Computed values

Calculations on beta-V2Mn2O7 [No. 12] (biaxially strained by -0.8% in the (001) plane) with HSE06 hybrid DFT yield a calculated band gap of 2.56 eV. Experiment gives unstrained V2Mn2O7 (beta, monoclinic thortveitite-like, C2/m) a band gap of 1.75 eV (powder, UV-vis diffuse reflectance).
Calculations on rhombohedral TiRuBi2O6 [No. 166] (3 GPa) with HSEsol yield a calculated band gap of 0.64 eV.